First-principles data

## Fe5Al2 (R-3m, No. 166)
GGA-PBEsol results
ΔH_f: -0.21 eV/atom

## Al5InGa6O18 (P1)
GGA-PBEsol results
ΔH_f: -2.31 eV/atom

## YRhPdIn (F-43m)
PET-OMat-S (machine-learned potential) results
ΔH_f: -0.75 eV/atom

## Ca5MgTe4S2 (C2/m)
r2SCAN+D3(BJ) results
remark: doubtful: it includes the strain energy of another functional's geometry
ΔH_f: -1.92 eV/atom

## Ag3Hg2In3Se8 (P-4, No. 81)
r²SCAN results
ΔH_f: -0.46 eV/atom

## Ni3Ge2 (Pmma, No. 51)
GGA-PBEsol results
ΔH_f: -0.36 eV/atom

## MgScGa (P-62m)
r²SCAN results
ΔH_f: -0.49 eV/atom

## Ca4As7P (Cm, No. 8)
AM05 results
remark: doubtful: it includes the strain energy of another functional's geometry
ΔH_f: -0.72 eV/atom

## Rb2NaRhCl6 (P-3m1, No. 164)
r²SCAN results
ΔH_f: -1.70 eV/atom

## Cr4CuTe8 (F-43m)
HSE results
ΔH_f: -0.40 eV/atom

## NiAs-type AlP
r2SCAN+D4 results
remark: doubtful: it includes the strain energy of another functional's geometry
ΔH_f: -0.45 eV/atom
measured: AlP (F-43m): formation enthalpy = -166.5 kJ/mol (single crystal, 298 K)

## Cs4Na2Li2Te3Se (Fmm2)
LDA results
ΔH_f: -1.09 eV/atom

## Li4AlGa3Se8 (I-4m2, No. 119)
GGA-PBEsol results
ΔH_f: -0.91 eV/atom

## ReCoSi (P-62m, No. 189)
r²SCAN results
ΔH_f: -0.27 eV/atom

## ScZr2Ni2 (P4/mbm, No. 127)
r2SCAN+rVV10 results
ΔH_f: -0.35 eV/atom

## Al3In3PAs5 (P1, No. 1)
PET-OMAD-S+D3(BJ) (machine-learned potential) results
ΔH_f: -0.25 eV/atom

## Sc5Ru4In (P4/mmm, No. 123)
r2SCAN+rVV10 results
ΔH_f: -0.62 eV/atom

## Sn4GeSSe9 (Cm, No. 8)
HSE06+D3(BJ) results
remark: doubtful: it includes the strain energy of another functional's geometry
ΔH_f: -0.39 eV/atom

## PtSe2 (Pnma, No. 62)
PET-OMAD-S (machine-learned potential) results
ΔH_f: -0.36 eV/atom

## IrPt2PdSi4 (Pm, No. 6)
WC results
remark: doubtful: it includes the strain energy of another functional's geometry
ΔH_f: -0.70 eV/atom

## Ag3Sn (P63/mmc)
r2SCAN+rVV10 results
ΔH_f: 0.01 eV/atom
measured: Ag3Sn (Pmmn): formation enthalpy = -18.8 kJ/mol (extrapolated from measurements at 327 to 427 K, at 298 K, by electromotive force measurements)

## Zr8NO2 (P-3m1)
r2SCAN+D3(BJ) results
ΔH_f: -1.42 eV/atom

## D019 WIr3
r²SCAN results
ΔH_f: -0.36 eV/atom

## Co5Pd2Ni (R3m, No. 160)
GGA-PBEsol results
remark: doubtful
ΔH_f: 0.09 eV/atom

## In3Ga3STe5 (Cm)
rVV10 results
ΔH_f: -0.35 eV/atom

## BaRh2Ge2 (I4/mmm, No. 139)
BEEF-vdW results
remark: doubtful: it includes the strain energy of another functional's geometry
ΔH_f: -0.73 eV/atom

## BaLa2Co (R-3m)
GGA-PBEsol results
ΔH_f: -0.03 eV/atom

## MgZn2-type LuRe2
r²SCAN results
ΔH_f: -0.35 eV/atom

## Fe12GaGe3 (Imm2)
r²SCAN results
remark: doubtful: it includes the strain energy of another functional's geometry
ΔH_f: -0.05 eV/atom

## L12 Pt3In (Pm-3m, No. 221)
r²SCAN results
ΔH_f: -0.43 eV/atom

## Mn3Co7 (P4/mmm, No. 123)
HSE results
remark: not the ground state; doubtful: it includes the strain energy of another functional's geometry
ΔH_f: 0.25 eV/atom

## Sc4CSn2 (I4/mmm, No. 139)
PET-MAD-S 1.6 (machine-learned potential) results
ΔH_f: -0.84 eV/atom